Calculated properties

Calculations on Cs2HgI2F2 (I4/mmm) with r2SCAN+rVV10 yield a calculated lowest direct energy gap with spin–orbit effects of 2.24 eV. With DFT-r2SCAN, we obtain for Al$_2$Rh$_2$CoCrTi$_2$ (#115) a plasma frequency of 0.89 eV, a Fermi velocity v$_F$ (rms) of 1.51 ×10⁵ m/s, a product of resistivity and mean free path of 107 ×10⁻¹⁶ Ω m², a smallest intraband plasma frequency of 0.86 eV, an ω$_p$,max of 0.91 eV and a ρλ product along the best axis of 102 ×10⁻¹⁶ Ω m². Calculations on RbCoPuCl6 (P312) with r2SCAN+U yield a principal EFG component V$_{zz}$ at the Rb site of -2.49 ×10²¹ V/m², an asymmetry parameter of the electric field gradient at Rb of 0.08, a magnitude of the Rb quadrupole coupling constant of 8.04 MHz, a frequency of the uppermost Rb NQR line of 4.02 MHz, a principal EFG component V$_{zz}$ at the Co site of 7.97 ×10²¹ V/m² and an asymmetry parameter of the electric field gradient at Co of 0.04. Calculations on BaPt2In2 (I4/mmm) with DFT-r2SCAN yield a bare Drude plasma energy of 4.61 eV, a smallest principal Drude plasma energy ħω_p of 3.58 eV, a lowest plasmon energy of 9.53 eV, a localised surface plasmon Q factor (−ε$_1$/ε$_2$) for 633 nm light of 0.94, a solar absorptance at zero transmittance of 37 % and a T$_{vis}$ of a 10 nm film of 43 %. Calculations on BaCdIO6 (P312) with DFT-r2SCAN yield a nearest-neighbour I–O distance of 1.88 Å, a nearest-neighbour Cd–O distance of 2.25 Å and a nearest-neighbour Ba–O distance of 2.70 Å. Calculations on In$_2$ZnRh$_2$ (#71) with DFT-r2SCAN yield an absorptive part of the interband relative permittivity at 3 eV of 7.6 and an absorptive part of the interband relative permittivity at 5 eV of 11. With DFT-r2SCAN, we obtain for AuBiO$_3$ (#57) an average Bader volume of Bi of 17.6 Å³, an average Bader volume of Au of 18.9 Å³ and an average Bader volume of O of 12.6 Å³. Calculations on indium(II) telluride (InTe) (#194) with r2SCAN+rVV10 yield a total DOS at the Fermi energy calculated with SOC of 0.31 per eV per atom. With r2SCAN+U+rVV10, we obtain for Cs3RbV2Br9 (C2/m) a spacing between the uppermost valence band and the next one of like spin of 0.46 eV. With DFT-r2SCAN, we obtain for hollandite TiO2 (I4/m) a principal EFG component V$_{zz}$ at the Ti site of -2.49 ×10²¹ V/m², an asymmetry parameter of the electric field gradient at Ti of 0.93, a magnitude of the Ti quadrupole coupling constant of 14.9 MHz and a frequency of the uppermost Ti NQR line of 2.89 MHz. In the lab, TiO2 (I41/amd) shows a quadrupole coupling of 4.79 MHz (for Ti, for ⁴⁹Ti, at room temperature, by nuclear magnetic resonance, on a powder). In the lab, TiO2 (P42/mnm) shows a field gradient asymmetry of 0.19 (for Ti, at room temperature, by nuclear magnetic resonance, on a powder). With DFT-r2SCAN, we obtain for Zn9GaAl2 (P4/mmm) (remark: elastically unstable) a density of 6.60 g cm⁻³. Calculations on LaCo6Si6 (P6/mmm) with DFT-r2SCAN yield a compression modulus of 184 GPa.